First-principles data

Q: What does PBE give for BaSrMn2O6 (space group P-6m2) (spins ferromagnetic)?
A: The volume is 13.6 Å³/atom.

Q: What does MACE-MPA-0 (machine-learned potential) give for AgGdS2 (space group R3m, #160) (biaxially strained by -1.2% in the (0001) plane)?
A: The volume is 26.4 Å³/atom.
In experiments on unstrained AgGdS2 (P21), the volume is 22.65 Å³/atom (diffraction).